Computed values

Crystal & Symmetry & Case & Theory & Remark & Result & expt. \\
\hline
cubic MnZrF$_{6}$ & - & - & PET-OMat corrected by r2SCAN, by classical dynamics at 300 K & - & linear expansion coefficient α at 300 K from MD with a DFT-corrected force field -4.7 ppm/°C & - \\
ordered ZnTe$_{0.5}$Se$_{0.5}$ & R3m & - & derived from G₀W₀@HSE06 & - & E$_{g}$(G0W0) − E$_{g}$(HSE06) 0.51 eV & - \\
DyZnGa & P6$_{3}$/mmc & (11-24) surface & r2SCAN meta-GGA & - & surface energy 1.3 J m-2 & - \\
C40 VSi2 & P6422 & - & r2SCAN+rVV10 & - & formation energy from the elements -0.5 eV atom⁻¹ & formation enthalpy -125.52 kJ/mol (298 K) \\
Rb2SnTe5 & I4/mcm & - & r2SCAN+rVV10 & - & calculated bandgap 0.8 eV & - \\
Ba3Sc2F12 & P4/mbm & - & r2SCAN meta-GGA & - & bulk elastic modulus 67 GPa & - \\
K$_{2}$GeOS$_{2}$ & P-1 & - & r2SCAN meta-GGA & - & formation energy from the elements -1.4 eV atom⁻¹ & - \\
cotunnite-type SrH2 & Pnma & - & r2SCAN meta-GGA & - & shear modulus 27 GPa; E 65 GPa & - \\
GaNb$_{4}$Te$_{4}$Se$_{4}$ & R3m & (02-21) surface & r2SCAN+rVV10 & may be polar & surface energy 0.6 J m-2 & - \\
Ga$_{2}$GeSe & I-42d & - & r2SCAN+rVV10 & - & energy released on O$_{2}$ uptake 7.18 eV per molecule; O$_{2}$ mass uptake (step 1) 5.5 % & - \\
Ti$_{2}$VC$_{3}$ & P-3m1 & double counting: fixed, bands: r2scan, kelvin: 600 & r2SCAN+DMFT at 600 K with a fixed double counting, paramagnetic & - & E$_{g}$ (DMFT, paramagnetic) 0.0 eV; mass renormalisation factor within DMFT 1.14; Sommerfeld constant per formula unit calculated within DMFT 5.6 mJ/(mol K²); maximum single-axis long-lived local moment of the paramagnetic phase from DMFT 0.13 μB; highest DMFT-calculated instantaneous local moment along the quantization axis 1.70 μB & - \\
Ba$_{4}$Ti$_{11}$O$_{26}$ & P1 & - & r2SCAN+U & - & bulk elastic modulus 128 GPa & - \\
Co$_{3}$(C$_{2}$O$_{4}$)(SeO$_{3}$)$_{2}$ & C2/m & - & r2SCAN+U & - & shear modulus 29 GPa; E 76 GPa & - \\
Ca$_{5}$Ga$_{2}$N$_{4}$ & Cmce & - & r2SCAN meta-GGA & the magnetic order is undecided & net spin moment 0.1 μB per atom & - \\
BaCaBiSbO$_{6}$ & P222 & - & r2SCAN meta-GGA & - & formation energy from the elements -2.2 eV atom⁻¹ & - \\
Sc$_{2}$Ti$_{2}$O$_{7}$ & C2/m & - & r2SCAN meta-GGA & - & V/N 13 Å³ per atom & - \\
SrZn2P2 & P-3m1 & (10-11) surface & r2SCAN meta-GGA & - & ionisation energy 3.7 eV & SrZn2P2 (P-3m1): ionisation energy 5 eV (powder, photoelectron yield spectroscopy) \\
tau-MnAl & - & (100) surface & r2SCAN meta-GGA & - & surface energy 1.9 J m-2 & - \\
CaGa2Te2S2 & R-3m & - & r2SCAN+rVV10 & - & formation energy from the elements -1.1 eV atom⁻¹ & - \\
Gd3Pd4Zn4 & Immm & - & r2SCAN, from the Fermi surface & - & average Drude plasma frequency 3.51 eV & - \\
Fe$_{7}$Al$_{12}$ & P-1 & (01-1) surface & DFT (PBEsol) & - & surface energy 2.0 J m-2 & - \\
σ-Ni2P2O7 & P21/c & - & r2SCAN+U & - & shear modulus 73 GPa; E 186 GPa & - \\
LaCr$_{2}$Si$_{2}$C & P4/mmm & - & DFT (PBEsol) & - & theoretical density 6.09 g/cc; ΔE vs. competing phases -12 meV atom⁻¹; DOS at E$_{F}$ 0.63 per eV per atom & - \\
ordered Hg$_{0.5}$Cd$_{0.5}$Se$_{0.5}$S$_{0.5}$ & Cc & - & r2SCAN meta-GGA & - & formation energy from the elements -0.5 eV atom⁻¹ & - \\
AgCuZnGeTe4 & I-4 & - & HSE06 hybrid DFT & - & calculated bandgap 0.9 eV & - \\
ordered PbSe$_{0.75}$S$_{0.25}$ & P4/mmm & - & r2SCAN+rVV10 & - & bulk elastic modulus 56 GPa & - \\
TiAsTe & Immm & - & r2SCAN meta-GGA & - & shear modulus 70 GPa; E 165 GPa & - \\
HfNbC$_{2}$ & R-3m & (10-14) surface & r2SCAN meta-GGA & - & surface energy 1.7 J m-2 & - \\
BaAg2SiTe4 & I222 & - & r2SCAN+rVV10 & - & bulk elastic modulus 32 GPa & - \\
Al$_{2}$S$_{3}$ & R-3c & - & AFQMC on cohesion (against r2SCAN) & - & auxiliary-field quantum Monte Carlo correction to the cohesive energy 0.11 eV atom⁻¹ & - \\
Hf3Pt3Sb4 & I-43d & - & r2SCAN meta-GGA & - & V/N 21 Å³ per atom & - \\
ScSbTe & Pnma & - & HSE06 hybrid DFT & - & calculated direct band gap 0.77 eV & - \\